Computed values

* Cu₅Mg in No. 12, (1 0 0) surface, thickness t = 15.5 Å: WC theoretical band gap 0.00 eV
* HgCu₂SiS₄ in No. 31: DFT (PBEsol) theoretical band gap 0.49 eV
* Ag₂PdCr in No. 123: hybrid DFT (HSE06) theoretical band gap 0.00 eV
* Pb3O4 in Pbam, (100) surface, 17.0 Å film: HISS theoretical band gap 2.61 eV [experiment: bulk Pb3O4 (red lead, P42/mbc): band gap = 2.14 eV]
* Ga₂STe₂ in No. 44, (1 0 0) surface, thickness t = 12.3 Å: HSEsol+SOC theoretical band gap 2.29 eV
* Sb₄SeTe₅ in No. 10: B3LYP theoretical band gap 0.72 eV
* SnSr₃Ge₂F₁₈ in No. 71: WC theoretical band gap 5.75 eV
* Ga₂Al₂IrCo₃ in No. 47: DFT (PBEsol) theoretical band gap 0.00 eV
* ZrHfS₄ in No. 10: HSE06+D3 theoretical band gap 1.76 eV
* Cs2MgCrH6 in P-3m1: PBEsol+DMFT theoretical band gap 0.37 eV
* Pt₂Zr₂S₆TeSe in No. 8: HSE06+D3(BJ) theoretical band gap 0.73 eV
* Ti4CoZn3 in P4/mmm, (110) surface, 4.3 Å film: DFT (r2SCAN) theoretical band gap 0.00 eV
* Ga₄N₂PAs in No. 8, (0 1 0) surface, thickness t = 8.8 Å: MS-B86bl theoretical band gap 0.49 eV
* silver aluminum selenide (AgAlSe₂) in No. 84, (1 0 1) surface, thickness t = 4.3 Å: hybrid DFT (HSE06) theoretical band gap 3.12 eV [experiment: bulk AgAlSe2 (I-42d): band gap = 2.55 eV]
* Ga₂Mo₃TiC₂ in No. 156: DFT (LDA) theoretical band gap 0.00 eV
* ZrHfSe₄ in No. 10: PBE0-1/3 theoretical band gap 2.10 eV
* CdCaBaSb₂ in No. 36, (1 0 0) surface, thickness t = 7.1 Å: hybrid DFT (HSE06) theoretical band gap 0.81 eV
* AlHg₂KS₄ in No. 23, (1 0 0) surface, thickness t = 12.8 Å: hybrid DFT (HSE06) theoretical band gap 3.04 eV
* ScAlGe in I4/mmm, (001) surface, 13.7 Å film: hybrid DFT (HSE06) theoretical band gap 0.00 eV
* CuYCaTe₃ in No. 11, (0 1 0) surface, thickness t = 8.4 Å: DFT (LDA) theoretical band gap 1.28 eV
* Zn₃CdSe₂Te₂ in No. 156, (112̄0) surface, thickness t = 8.4 Å: HISS theoretical band gap 2.87 eV
* Ga₂In₃P₅ in No. 44: r2SCAN+D3(BJ)-ATM theoretical band gap 1.38 eV
* AgCuPd₂La₂Ca₂ in No. 8: HISS theoretical band gap 0.00 eV
* α-tellurium dioxide in No. 92, (1 0 1) surface, thickness t = 4.1 Å: TM theoretical band gap 2.22 eV [experiment: bulk TeO2 (α, P41212): optical gap = 3.75 eV]
* MnAl in Pmma: hybrid DFT (HSE06) theoretical band gap 0.00 eV
* wurtzite magnesium sulfide, (112̄0) surface, thickness t = 14.1 Å: hybrid DFT (HSE06) theoretical band gap 4.53 eV
* K₃BAs₂ in No. 15, (1 1 0) surface, thickness t = 19.0 Å: hybrid DFT (HSE06) theoretical band gap 1.80 eV
* Ni₂Pt in No. 141, (0 0 1) surface, thickness t = 5.5 Å: hybrid DFT (HSE06) theoretical band gap 0.00 eV
* Zr3SnS8 in Cm: HSE06+D3(BJ) theoretical band gap 0.89 eV
* GaZnAg₃Mg in No. 11, (1 0 0) surface, thickness t = 14.8 Å: HISS theoretical band gap 0.00 eV
* Ga₄Nb₂Ti in No. 139: PBEsol+DMFT theoretical band gap 0.00 eV
* Pt₂YSi in No. 62, (1 0 0) surface, thickness t = 3.6 Å: DFT (r2SCAN) theoretical band gap 0.00 eV